First-principles data

compound, space group, case, method, result, experiment
RaHfSe3, Pnma, -, DFT-r2SCAN, formation energy -1.88 eV/atom, -
CsRbSn2I4Br2, Pmc21, -, r2SCAN+rVV10, formation energy -1.13 eV/atom, -
Mg₂Cr₈Ir₄Pd₉Ag, "P4/mmm, no. 123", (001) slab, the study of adsorption in HSE06+D4 (starting from r2SCAN's structures), E_ads(O) from HSE06+D4 0.38 eV, -
Ni₄MnGe₃O₁₂, "R-3, no. 148", (01-12) slab, r2SCAN+U, surface energy 1.34 J m-2, -
Pd3Zn, Pm-3m, -, DFT-r2SCAN, ρ_calc 11.00 g/cm³; cohesive energy Ec 3.76 eV/atom; total density of states (TDOS) at EF 0.999 per eV per atom, -
NaBiO3, Fddd, no spin, r2SCAN+rVV10, formation energy -1.28 eV/atom, -
Sr4W3S7, Fm-3m, -, DFT-r2SCAN, ρ_calc 5.56 g/cm³; energy relative to competing phases 212 meV/atom; cohesive energy Ec 5.18 eV/atom, -
GeSiO₄, "P3₁21, no. 152", -, r2SCAN+rVV10, STH binding energy 0.79 eV; separation between the STH level and the top of the valence band 2.06 eV, -
Sc₂₃Ga₇Sn₂O₄₈, "P1, no. 1", -, DFT-HSE06, ρ_calc 4.54 g/cm³, -
Cd3(OH)2Cl4, P3m1, -, HSE06+D3, calculated smallest direct gap 2.85 eV; ρ_calc 4.45 g/cm³, -
Cu₂ZnTiS₄, "P-42m, no. 111", -, DFT-HSE06, calculated bandgap energy 2.11 eV, -
Pt₃CuAg₂, "P-3m1, no. 164", (01-13) slab, r2SCAN+rVV10, surface energy 1.86 J m-2, -
Ni2Ge, P4/nmm, (001) surface, DFT-r2SCAN, "Ead (intact H₂O, r2SCAN) -0.53 eV", -
Cu₂ZnSiS₄, "P2₁/m, no. 11", -, DFT-HSE06, calculated bandgap energy 2.51 eV, "Cu2ZnSiS4 (orthorhombic wurtz-stannite, Pmn21): optical gap = 3.25 eV (optical band edge)"
Zr₃NbAl₂, "P-3m1, no. 164", -, DFT-r2SCAN, formation energy -0.37 eV/atom, -
Li3Zn4GaAl2Si10S10, C2/m, -, r2SCAN+rVV10, compression modulus 68 GPa, -
KSr2YPtZn3, P3m1, -, DFT-r2SCAN, shear elastic modulus 7 GPa; tensile modulus 19 GPa, -
K₂BaV₂(PO₄)₄, "P-1, no. 2", element: Li, r2SCAN+U, mean lithium binding energy at interstitial sites 3.25 eV; V_avg for Li intercalation 3.25 V; relative volume change on filling with lithium 2.4 %; E_hull of the Li-filled phase (that phase excluded from the hull) 1 meV/atom, -
Ca₂In₂AlAs₃Te, "P6₃mc, no. 186", -, r2SCAN+rVV10, calculated smallest direct gap 0.78 eV, -
MnNi₃, "P6₃/mmc, no. 194", -, DFT-r2SCAN, volume 11.2 A^3/atom, MnNi3 (Pm-3m): volume = 11.60 Å³/atom (diffraction)
Ti₃Sn₂O₈, "Pbam, no. 55", -, DFT-r2SCAN, volume 18.1 A^3/atom, -
La₆Mg₁₉Al₄, "F-43m, no. 216", -, DFT-r2SCAN, ρ_calc 3.19 g/cm³; energy relative to competing phases 39 meV/atom; cohesive energy Ec 2.60 eV/atom; total density of states (TDOS) at EF 0.42 per eV per atom, -
Ti2Mo4ZnGeC4, P-6m2, -, DFT-r2SCAN, magnetic moment 0.00 μB per atom, -
CaLaAlSiN4, P21, -, DFT-HSE06, calculated smallest direct gap 4.10 eV; calculated electronic band gap Eg with SOC included 4.02 eV; ρ_calc 4.65 g/cm³; energy relative to competing phases 94 meV/atom, -
CaGaGeN₃, "Cc, no. 9", -, DFT-HSE06, volume 12.9 A^3/atom, -
W₃Co₂SiC, "Fd-3m, no. 227", (111) slab, DFT-r2SCAN, surface energy 2.92 J m-2, -
theta-TaN, -, (10-10) slab, RPBE, "RPBE E_ads(N₂, molecular) -1.73 eV", -
Ag₁₉Te₂, "P-4m2, no. 115", -, r2SCAN+rVV10, ρ_calc 9.50 g/cm³; energy relative to competing phases 45 meV/atom; cohesive energy Ec 3.08 eV/atom; total density of states (TDOS) at EF 0.32 per eV per atom, -
La5B4N9, Pbcm, -, "the study of doping limits (r2SCAN, against HSE06's band edges)", "n-type doping limit below the CBM -0.58 eV; E_pin(p-type) − E_VBM 0.75 eV; higher of the two doping limits, each measured into the gap from its band edge 0.75 eV", -
Rb3Pd9Ge4Si2, Imma, -, DFT-r2SCAN, compression modulus 92 GPa, -
CsLa₈Au₂Sn₂As₅Te₂, "R-3m, no. 166", -, r2SCAN+rVV10, compression modulus 60 GPa, -
Ba₂LuSi₂O₂S₄F₃, "P4/mmm, no. 123", -, "r2SCAN+U, at the ground state's structure", estimated depth of the Ce³⁺ 5d level below the conduction band edge 0.96 eV, -